DFT results

According to GW (G0W0@LDA), cubic STO [Pm-3m] has a computed band gap of 3.39 eV. As measured, SrTiO3 (Pm-3m) has a band gap of 3.25 eV (perovskite, indirect).
According to r2SCAN meta-GGA, SnCd<sub>4</sub>SeTe<sub>4</sub> [R3m] (remark: doubtful) has a density of states within about 0.2 eV of the Fermi level of 0.153 states/eV per atom.
At the optB88-vdW level, InGa2N3 [Cm] (Cm order with 44% unlike pairs) (remark: doubtful: it includes the strain energy of another functional's geometry) shows an energy relative to the Cm order with 50% unlike pairs of 19.15 meV/atom.
At the GGA-PBEsol level, SeSi<sub>3</sub>O<sub>8</sub> [C2] (remark: doubtful) shows a mean electron mass of 6.59 electron masses.
According to SevenNet-l3i5 (machine-learned potential), the hafnium vanadium molybdenum nitride HfV<sub>2</sub>MoN<sub>4</sub> [P2/m] (remark: without LO-TO splitting) has a top optical phonon of 609 cm⁻¹.
At the GGA-PBE level, Na<sub>4</sub>PNBr<sub>2</sub> [P3m1] (on the lattice of Na4PNCl2) shows a mean distance to the nearest neighbour of 2.509 Å and a mean distance from the Br site to its 6 nearest neighbours of 2.934 Å.
According to DFT-LDA, WRe [Cmmm] has a density of states within about 0.2 eV of the Fermi level of 0.867 states/eV per atom and a mean Fermi velocity of 6.781 10⁵ m/s.
At the r2SCAN meta-GGA level, Na<sub>3</sub>SbSeS<sub>3</sub> [R3m] (-2.25% biaxial strain in the (0001) plane) shows a lattice constant a of 9.851 Å, a lattice constant c of 6.685 Å, a density of 3.244 g/cm³, a mean distance to the nearest neighbour of 2.577 Å, a shortest distance from S to its first shell of neighbours of 2.334 Å and a longest distance from S to its first shell of neighbours of 2.334 Å.
At the rev-vdW-DF2 level, h-boron nitride [P6<sub>3</sub>/mmc] (+2% biaxial strain in the (0001) plane) (remark: doubtful) shows a hole mass (harmonic mean over directions) of 0.965 m_e.
According to HSE06@PBE, a sheet of Sn2SeS3 has an ionization potential of 7.02 eV.
According to DFT-LDA, the yttrium indium nitride Y<sub>3</sub>In<sub>5</sub>N<sub>8</sub> [Cmm2] (-2.4% biaxial strain in the (001) plane) has a mean electron mass of 0.19 electron masses.
At the vdW-DF-cx level, MoSSe [P63mc] shows a computed band gap of 0.65 eV. Experiment gives MoSSe (P3m1) a band gap of 1.96 eV (film, 1 layer, 13 K, scanning tunnelling spectroscopy).
According to RPBE, the zirconium vanadium silicide ZrV<sub>3</sub>Si<sub>4</sub> [Pm] has an energy of formation of -0.46 eV per atom.
According to r2SCAN meta-GGA, the strontium ruthenium arsenide SrRu<sub>2</sub>As<sub>2</sub> [I4/mmm] (-3% uniaxial strain along [100]) (remark: without LO-TO splitting) has a top optical phonon of 290 cm⁻¹.
According to GGA-PBE, the sodium gold antimonide Na<sub>3</sub>Au<sub>3</sub>Sb<sub>2</sub> [R-3m] (remark: doubtful) has a density of states within about 0.2 eV of the Fermi level of 0.052 states/eV per atom.
According to GGA-PBE, titanium orthosilicate (TiSiO<sub>4</sub>) [P2] (-3% uniaxial strain along [001]) has a computed band gap of 4.01 eV.
According to PET-OMat-S (machine-learned potential), intermetallic CoCu<sub>3</sub> [Fm-3m] has an energy of formation of 0.20 eV per atom.
At the HSE06@PBE level, barium iodide (BaI<sub>2</sub>) [Pnma] shows a computed band gap of 4.11 eV.
According to optB88-vdW, the hafnium tantalum titanium silicide HfTaTi<sub>2</sub>Si<sub>4</sub> [Pmmm] (remark: doubtful: it includes the strain energy of another functional's geometry) has an energy of formation of -0.33 eV per atom.
At the GGA-PBE level, intermetallic ZrCuInBi [P4/nmm] (-2% biaxial strain in the (001) plane) (remark: doubtful) shows a mean in-plane stress, positive in tension of -3.333 GPa.
At the HSE06 hybrid DFT level, VBrCl [Cm] (remark: doubtful: the k-points may have missed a band edge, or a crossing of bands) shows a computed band gap of 3.98 eV.
According to PBE+D3, GeSiC2 [P-4m2] (-2.25% biaxial strain in the (001) plane, other dimensions held) has a mean electron mass of 0.29 electron masses.
At the rev-vdW-DF2 level, PbSnSeTe [Pmn2<sub>1</sub>] (at 3 GPa) shows a mean electron mass of 0.18 electron masses.
According to PET-OMat-S (machine-learned potential), the indium gallium aluminum phosphide InGaAlP<sub>3</sub> [P3m1] has a volume of 22.6 Å³ per atom.